Calculations on MnFePt2 (P4/mmm) with PBEsol (remark: not the ground state) yield a cell volume per atom of 13.6 A^3/atom. With PET-OMat-S (machine-learned potential), we obtain for Ru3Ir5 (Amm2) (+1.2% biaxial strain in the (001) plane) a strain-induced change in total energy of 7.592 meV per atom and a half-trace of the in-plane stress tensor (compression negative) of 6.980 GPa. With PBEsol, we obtain for zirconium disulphide (P-3m1, #164) (remark: doubtful: it includes the strain energy of another functional's geometry) an energy difference ΔE with respect to the P42/nmc phase of -177.3 meV per atom. Calculations on MoTiSTe3 (P3m1, #156) (-0.75% [0001] uniaxial strain) with rev-vdW-DF2 yield a strain-induced change in total energy of 0.217 meV per atom and a σ (uniaxial, tension positive) of -0.293 GPa. Calculations on VMoN2 (P63/mmc) (-1.6% biaxial strain in the (0001) plane) with PBEsol yield a DOS within ~0.2 eV of E_F of 0.286 states/eV per atom. With PBEsol, we obtain for IrCo2Pt (I-4m2) (-0.5% biaxial strain in the (100) plane) a net spin moment of 0.75 Bohr magnetons per atom. Calculations on AlGa2PAs2 (P3m1, #156) (under biaxial strain of +0.75% in the (11-20) plane) with r²SCAN yield an average electron effective mass of 0.09 m₀. With LDA, we obtain for In2AgNiPd (P3m1, #156) a DOS within ~0.2 eV of E_F of 0.516 states/eV per atom. With PBE+D3(BJ), we obtain for ZnGeN2 (P-6m2) a unit-cell parameter a of 3.298 Å, a mass per unit volume of 5.436 g/cm^3, an average nearest-neighbor distance ⟨d_NN⟩ of 1.904 Å, a shortest center-to-vertex distance in the Ge coordination polyhedron of 1.904 Å and a distance from Ge to its farthest first-shell neighbor of 1.904 Å. With PBE, we obtain for Y4Bi2NbSbSe14 (C2/m) a mass per unit volume of 5.526 g/cm^3, an average nearest-neighbor distance ⟨d_NN⟩ of 2.745 Å, a unit-cell parameter a of 16.61 Å, a b of 9.420 Å, a cell parameter along the c axis of 9.805 Å and an angle between the a and c axes of the conventional cell of 124.9 degrees. Calculations on rock-salt zirconium(IV) carbide with RPBE yield an E_form of -0.95 eV/atom. As measured, it has a formation enthalpy of -207.1 kJ/mol (298 K). Calculations on NiAsSe (P213) (at 16 GPa) with rSCAN yield a cell volume per atom of 14.8 A^3/atom. When NiAsSe (P213) at ambient pressure is measured, the volume is 16.66 Å³/atom (diffraction). With r²SCAN, we obtain for Co2K2F7 (C2, #5) a largest local spin magnetic moment μ_spin of 3.180 μB. With PBEsol, we obtain for PbRuBa2O6 (P4/mmm, #123) a net spin moment of 0.27 Bohr magnetons per atom. With MACE-MPA-0 (machine-learned potential), we obtain for ZrRuSi (P-62m) (at 6 GPa) a cell volume per atom of 15.7 A^3/atom. Experiment gives ZrRuSi (P-62m) at ambient pressure a volume of 15.78 Å³/atom (diffraction). With PBE+D3(BJ), we obtain for ordered Sn0.5Si0.5Sb (R3m, #160) a mass per unit volume of 4.714 g/cm^3, an average nearest-neighbor distance ⟨d_NN⟩ of 2.658 Å, a unit-cell parameter a of 4.134 Å, a cell parameter along the c axis of 27.86 Å and a mean bond length between the Sn site and its 3 nearest neighbours of 2.856 Å. With PBE, we obtain for ordered NbAs0.5P0.5 (Imm2, #44) (applied [100]–[010] shear of +5.4%) (remark: doubtful) a DOS within ~0.2 eV of E_F of 0.189 states/eV per atom. Calculations on 33R-carborundum (-1% [1-100] uniaxial strain) with EDIP (force field) yield a cell volume per atom of 10.3 A^3/atom. In the lab, unstrained SiC (P3m1) shows a volume of 10.34 Å³/atom (diffraction). With HSE06@PBE, we obtain for a 2D form of InSb3Se4Te2 (remark: doubtful) a conduction band minimum below the vacuum level of 4.61 eV. Calculations on Au2MnBa (P4/mmm, #123) (under biaxial strain of -0.5% in the (110) plane) with PBE yield a net spin moment of 1.06 Bohr magnetons per atom. Calculations on Bi2In2Ni3 (C2/m, #12) (under biaxial strain of +4.5% in the (100) plane) with optB88-vdW yield a DOS within ~0.2 eV of E_F of 0.654 states/eV per atom. Calculations on Ir6TaGeSi (P-6) with MACE-MPA-0 (machine-learned potential) yield a polycrystalline shear modulus in the Voigt-Reuss-Hill approximation of 42.52 GPa, a Young's modulus (Voigt–Reuss–Hill average) of 121.8 GPa, a C11 of 357.4 GPa, a C12 of 324.4 GPa, a C13 of 225.2 GPa and a C33 of 421.6 GPa. Calculations on SnSi6C3 (Cm, #8) with PBEsol yield a cell volume per atom of 13.7 A^3/atom. Calculations on Gd2MgGe2 (P4/mbm, #127) (uniaxial ε_[001] = +1.5%, ε_⊥ = 0) with PBE yield a net spin moment of 2.83 Bohr magnetons per atom.